Formula  Space group  Case  observed  Theory  Remark  Result
LaScO<sub>3</sub> (lanthanum scandium oxide)  No. 156  at 3 GPa  LaScO3 (Pnma) at ambient pressure: volume = 13.31 Å³/atom (diffraction)  DFT-PBEsol  -  average volume per atom 13.2 Å³ per atom
FeSi (iron monosilicide)  No. 194  started as NiAs type  -  DFT-PBEsol  doubtful  largest local magnetic moment (spin contribution) 0.343 μ_B
CuCo<sub>7</sub>Nb<sub>4</sub>  No. 10  -  -  SevenNet-0 (machine-learned potential)  -  lowest optical-branch frequency at the BZ center (negative for an imaginary mode) 46.83 cm-1
calcite-type scandium orthoborate  -  -2% biaxial strain in the (11-20) plane  -  DFT-PBE  -  elastic strain energy 7.904 meV atom⁻¹; average of the two in-plane principal stresses (tension taken as positive) -6.030 GPa
BN  P-6m2  +1% biaxial strain in the (0001) plane  -  DFT (LDA)  -  lowest optical-branch frequency at the BZ center (negative for an imaginary mode) 44.37 cm-1
Sb  Cmmm  -  -  TPSS  -  electronic density of states near the Fermi level (within about 0.4 eV) 0.536 states/eV per atom; relative energy vs. the I41/amd polymorph -50.61 meV atom⁻¹
AlN (aluminium nitride)  No. 194  -  AlN (P63mc): formation enthalpy = -1.65 eV/atom (298 K, Kubaschewski thermochemical tables)  revPBE+D3(BJ)  doubtful: it includes the strain energy of another functional's geometry  formation energy per atom -1.29 eV atom⁻¹
MoIn<sub>6</sub>O<sub>12</sub>  No. 148  -  -  DFT-PBEsol  -  average volume per atom 12.3 Å³ per atom
t-zirconium(IV) oxide  -  +1.2% biaxial strain in the (001) plane  unstrained ZrO2 (tetragonal, P42/nmc): band gap = 5.8 eV  DFT-PBE  -  calculated energy band gap 3.79 eV
orthorhombic argentic fluoride  -  -  -  rVV10  -  electronic density of states near the Fermi level (within about 0.4 eV) 0.597 states/eV per atom
CuSbF<sub>4</sub>  No. 166  -  -  SevenNet-0 (machine-learned potential)  -  lowest optical-branch frequency at the BZ center (negative for an imaginary mode) -131.3 cm-1
In<sub>2</sub>Sc<sub>2</sub>YN<sub>5</sub>  No. 63  -  -  r2SCAN+rVV10  -  directional harmonic mean hole mass ⟨1/m<sub>h</sub>*⟩⁻¹ 0.582 m0